Simulation summary

Q: What does r2SCANh give for PbTiO3 (R-3)?
A: The calculated smallest direct gap is 3.71 eV and the density is 6.09 g cm⁻³.
Measurements on PbTiO3 (perovskite, P4mm) find a density of 8.014 g/cm³ (from unit-cell volume).

Task: estimate the HSE result for Cs2LiAuI6 (I4/mmm).
Answer: calculated smallest direct gap 1.36 eV

Q: What does HSE give for cubic double perovskite Rb2NaBiF6?
A: The calculated smallest direct gap is 6.52 eV.

Task: estimate the HSE result for AuSiP (R3m).
Answer: calculated smallest direct gap 1.58 eV

Task: estimate the HSE06+D3 result for Tl2HgSnSe4 (I-42m).
Answer: calculated smallest direct gap 0.96 eV, density 8.14 g cm⁻³ and formation energy with respect to competing phases -27 meV/atom
As measured, Tl2HgSnSe4 (I-42m) has a band gap of 1.26 eV and a density of 7.7871 g/cm³ (tetragonal, X-ray density).

Task: estimate the HSE result for Cs3(SO4)F (P-43m).
Answer: calculated smallest direct gap 6.12 eV, density 4.00 g cm⁻³ and formation energy with respect to competing phases 23 meV/atom

Q: What does r²SCAN give for MnMo2O7 (R-3)?
A: The calculated smallest direct gap is 1.74 eV.

Task: estimate the r2SCAN+rVV10 result for ThOsO4Cl4 (F-43m).
Answer: calculated smallest direct gap 1.70 eV

Task: estimate the r2SCAN+D4 result for CPNBr2 (P21).
Answer: calculated smallest direct gap 2.77 eV

Task: estimate the HSE result for Na2TiO3 (C2/c).
Answer: calculated smallest direct gap 5.57 eV, density 2.95 g cm⁻³ and formation energy with respect to competing phases -32 meV/atom
In the lab, Na2TiO3 (phase not stated) shows a density of 3.19 g/cm³.

Task: estimate the HSE result for Y2O2(CN2) (P-3m1).
Answer: calculated smallest direct gap 5.20 eV

Task: estimate the HSE result for ScPaF8 (P-42c).
Answer: calculated smallest direct gap 6.19 eV